CoNi3 (P-6m2), +0.5% isotropic strain within the (0001) plane by MEAM (force field) -> cell volume per atom 11.0 Å^3/atom
SrP (P63/mmc), started as wurtzite by WC -> cell volume per atom 35.5 Å^3/atom; vs observed: SrP (P-62m): volume = 28.14 Å³/atom (diffraction)